Cd2 Mg2 S5 Zn1 [I-4m2, No. 119]
functional: DFT (r2SCAN)
density ρ: 3.593 g/cc
avg. NN distance rNN: 2.450 Å
cell parameter a: 4.019 Å
length of lattice vector c: 28.56 Å
mean distance d_avg of the 4 nearest atoms from the S site: 2.467 Å

Hf1 N6 Ta2 Zr3 [P-6m2, No. 187]
functional: DFT (r2SCAN)
density ρ: 10.87 g/cc
avg. NN distance rNN: 2.236 Å
cell parameter a: 3.089 Å
length of lattice vector c: 16.60 Å
mean distance d_avg of the 6 nearest atoms from the Zr site: 2.278 Å

ordered ZrSe1.5Te0.5 [P-6m2, No. 187]
functional: r²SCAN+rVV10
density ρ: 5.622 g/cc
avg. NN distance rNN: 2.764 Å
cell parameter a: 3.747 Å
length of lattice vector c: 26.57 Å
mean distance d_avg of the 6 nearest atoms from the Zr site: 2.765 Å

Cu2 Mg1 Y1 [P4/mmm, No. 123]
functional: DFT (r2SCAN)
density ρ: 5.501 g/cc
avg. NN distance rNN: 2.817 Å
cell parameter a: 3.321 Å
length of lattice vector c: 6.577 Å
mean distance d_avg of the 8 nearest atoms from the Y site: 2.980 Å

NbMoS2Se2 [P-6m2]
functional: r²SCAN+rVV10
density ρ: 5.662 g/cc
avg. NN distance rNN: 2.501 Å
cell parameter a: 3.324 Å
length of lattice vector c: 12.60 Å
mean distance d_avg of the 6 nearest atoms from the Nb site: 2.472 Å

Au1 Na3 Te2 [R-3c, No. 167]
functional: DFT (r2SCAN)
density ρ: 4.625 g/cc
avg. NN distance rNN: 2.868 Å
cell parameter a: 8.403 Å
length of lattice vector c: 18.36 Å
average distance from the Te site to its first coordination shell: 2.597 Å

Rb4HI2Cl [Cmmm]
functional: DFT (r2SCAN)
density ρ: 2.955 g/cc
avg. NN distance rNN: 3.251 Å
cell parameter a: 10.01 Å
lattice constant b: 14.28 Å
length of lattice vector c: 4.972 Å
mean Cl–neighbor distance (6 nearest neighbors): 3.620 Å

Au1 Fe2 Ni3 [P4/mmm, No. 123]
functional: DFT-PBEsol
density ρ: 11.30 g/cc
avg. NN distance rNN: 2.480 Å
cell parameter a: 2.593 Å
length of lattice vector c: 10.60 Å
mean distance d_avg of the 12 nearest atoms from the Au site: 2.672 Å

Cs1 Ga1 Se2 [C2/c, No. 15]
functional: DFT (r2SCAN)
density ρ: 4.277 g/cc
avg. NN distance rNN: 2.768 Å
cell parameter a: 7.759 Å
lattice constant b: 12.70 Å
length of lattice vector c: 6.196 Å
cell angle beta (conventional cell): 113.5 deg
experiment: a = 7.651, b = 12.552, c = 6.17 Å (295 K, powder X-ray diffraction, on the paper's own axes)

Nb2Mo3 [R-3m]
functional: DFT (r2SCAN)
density ρ: 9.539 g/cc
avg. NN distance rNN: 2.748 Å
cell parameter a: 4.524 Å
length of lattice vector c: 13.96 Å
mean distance d_avg of the 14 nearest atoms from the Nb site: 2.961 Å

Ag3 Li1 Pd4 Zr4 [Imm2, No. 44]
functional: DFT (r2SCAN)
density ρ: 8.716 g/cc
avg. NN distance rNN: 2.782 Å
cell parameter a: 4.941 Å
lattice constant b: 9.877 Å
length of lattice vector c: 8.753 Å
mean Ag–neighbor distance (10 nearest neighbors): 2.898 Å

Be3 Mg2 S2 Se3 [R3m, No. 160]
functional: DFT (r2SCAN)
density ρ: 3.231 g/cc
avg. NN distance rNN: 2.255 Å
cell parameter a: 3.769 Å
length of lattice vector c: 47.20 Å
mean distance d_avg of the 4 nearest atoms from the Be site: 2.257 Å

Ge1 Si3 Ti4 Y4 [I4mm, No. 107]
functional: DFT (r2SCAN)
density ρ: 4.708 g/cc
avg. NN distance rNN: 2.791 Å
cell parameter a: 5.721 Å
length of lattice vector c: 15.17 Å
mean Ge–neighbor distance (9 nearest neighbors): 2.889 Å
mean Si–neighbor distance (9 nearest neighbors): 2.874 Å

Li2CaSiS4 [I-42m]
functional: DFT (r2SCAN)
density ρ: 2.257 g/cc
avg. NN distance rNN: 2.315 Å
cell parameter a: 6.429 Å
length of lattice vector c: 7.486 Å
mean distance d_avg of the 8 nearest atoms from the Ca site: 3.063 Å

Be5 Cd1 S5 Se1 [P3m1, No. 156]
functional: DFT (r2SCAN)
density ρ: 3.334 g/cc
avg. NN distance rNN: 2.145 Å
cell parameter a: 3.568 Å
length of lattice vector c: 17.92 Å
mean distance d_avg of the 4 nearest atoms from the Be site: 2.162 Å

ordered Ga0.4Sc0.6N [C2/m, No. 12]
functional: hybrid DFT (HSE06)
density ρ: 5.412 g/cc
avg. NN distance rNN: 2.146 Å
cell parameter a: 10.30 Å
lattice constant b: 3.113 Å
length of lattice vector c: 7.558 Å
cell angle beta (conventional cell): 119.3 deg

Ga1 In3 P2 Sb2 [Cm, No. 8]
functional: DFT (r2SCAN)
density ρ: 5.199 g/cc
avg. NN distance rNN: 2.539 Å
cell parameter a: 14.36 Å
lattice constant b: 4.326 Å
length of lattice vector c: 7.515 Å
cell angle beta (conventional cell): 99.95 deg

L12 TaCo3 [Pm-3m], +1.5% biaxial strain in the (001) plane
functional: DFT (r2SCAN)
density ρ: 12.53 g/cc
avg. NN distance rNN: 2.548 Å
minimum first-shell coordination distance d_min of Co: 2.548 Å
distance from cobalt to the furthest atom in its first coordination sphere: 2.584 Å
strain perpendicular to the (001) plane: -1.381 %
experiment: unstrained TaCo3 (α, Cu3Au type, Pm-3m): density = 12.25 g/cm³ (X-ray density, metastable phase, X-ray diffraction)

NbCo2Zn [Fm-3m], +1.2% biaxial strain in the (001) plane
functional: DFT (r2SCAN)
density ρ: 8.914 g/cc
avg. NN distance rNN: 2.557 Å
minimum first-shell coordination distance d_min of Zn: 2.557 Å
distance from zinc to the furthest atom in its first coordination sphere: 2.557 Å
strain perpendicular to the (001) plane: -1.424 %

Bi1 Ir1 Te1 [P2_13, No. 198]
functional: DFT (r2SCAN)
density ρ: 12.39 g/cc
avg. NN distance rNN: 2.706 Å
cell parameter a: 6.570 Å
mean distance d_avg of the 4 nearest atoms from the Bi site: 2.795 Å
experiment: Bi1 Ir1 Te1 (mayingite, Pa-3): density = 12.77 g/cm³ (from X-ray cell)

SbNSe [P21/c]
functional: rVV10
density ρ: 3.744 g/cc
avg. NN distance rNN: 2.107 Å
lattice constant b: 4.804 Å
length of lattice vector c: 9.293 Å
cell angle beta (conventional cell): 98.41 deg
mean Se–neighbor distance (2 nearest neighbors): 2.660 Å

Hf1 Mg1 N2 [I-42d, No. 122]
functional: DFT (r2SCAN)
density ρ: 6.832 g/cc
avg. NN distance rNN: 2.071 Å
cell parameter a: 4.824 Å
length of lattice vector c: 9.643 Å
mean distance d_avg of the 4 nearest atoms from the Mg site: 2.125 Å

Ag1 La1 Sn1 [P6_3/mmc, No. 194]
functional: DFT (r2SCAN)
density ρ: 7.432 g/cc
avg. NN distance rNN: 2.988 Å
cell parameter a: 4.779 Å
length of lattice vector c: 8.256 Å
mean distance d_avg of the 3 nearest atoms from the Ag site: 2.759 Å

Sr4P3N [Cm]
functional: DFT (r2SCAN)
density ρ: 3.030 g/cc
avg. NN distance rNN: 2.578 Å
cell parameter a: 14.31 Å
lattice constant b: 4.406 Å
length of lattice vector c: 8.003 Å
cell angle beta (conventional cell): 96.34 deg

N4 Nb2 Ta1 Ti1 [P4mm, No. 99]
functional: DFT (r2SCAN)
density ρ: 9.365 g/cc
avg. NN distance rNN: 2.175 Å
cell parameter a: 3.060 Å
length of lattice vector c: 8.912 Å
mean distance d_avg of the 6 nearest atoms from the Ti site: 2.178 Å

B1 Ge2 Mo6 [P-31m, No. 162]
functional: DFT (r2SCAN)
density ρ: 8.154 g/cc
avg. NN distance rNN: 2.307 Å
cell parameter a: 5.270 Å
length of lattice vector c: 6.197 Å
mean Ge–neighbor distance (6 nearest neighbors): 2.671 Å
mean B–neighbor distance (6 nearest neighbors): 2.203 Å

Bi1 In4 P2 Sb1 [P-4m2, No. 115]
functional: DFT (r2SCAN)
density ρ: 5.714 g/cc
avg. NN distance rNN: 2.672 Å
cell parameter a: 4.430 Å
length of lattice vector c: 12.62 Å
average distance from the In site to its first coordination shell: 2.679 Å

B1 Ca1 Li1 N2 [I-4m2, No. 119]
functional: hybrid DFT (HSE06)
density ρ: 1.761 g/cc
avg. NN distance rNN: 1.726 Å
cell parameter a: 4.248 Å
length of lattice vector c: 8.968 Å
mean distance d_avg of the 4 nearest atoms from the Li site: 2.309 Å

Ga4 S3 Se1 Te2 [Cm, No. 8]
functional: DFT (r2SCAN)
density ρ: 4.391 g/cc
avg. NN distance rNN: 2.369 Å
cell parameter a: 12.47 Å
lattice constant b: 7.201 Å
length of lattice vector c: 7.179 Å
cell angle beta (conventional cell): 123.7 deg

GeCO2Cl [C2/m]
functional: DFT (r2SCAN)
density ρ: 2.796 g/cc
avg. NN distance rNN: 1.623 Å
cell parameter a: 6.066 Å
lattice constant b: 6.267 Å
length of lattice vector c: 9.554 Å
cell angle beta (conventional cell): 95.92 deg

Pt1 S3 Se5 Sn2 W1 [Pm, No. 6]
functional: rVV10
density ρ: 6.355 g/cc
avg. NN distance rNN: 2.523 Å
cell parameter a: 5.610 Å
lattice constant b: 3.720 Å
length of lattice vector c: 13.88 Å
cell angle beta (conventional cell): 92.87 deg

YTiIr2 [P4/mmm]
functional: DFT (r2SCAN)
density ρ: 12.54 g/cc
avg. NN distance rNN: 2.750 Å
cell parameter a: 3.097 Å
length of lattice vector c: 7.197 Å
mean distance d_avg of the 13 nearest atoms from the Ir site: 2.934 Å